{"formula": "Ti₃C₂Ge MAX phase", "case": "(0001)-plane biaxial strain: +0.8%", "xc": "DFT (PBEsol)", "electrical resistivity at 300 K [μΩ cm]": 15.5, "observed": "unstrained Ti3C2Ge (P63/mmc): resistivity 26 μΩ cm (295 K)"}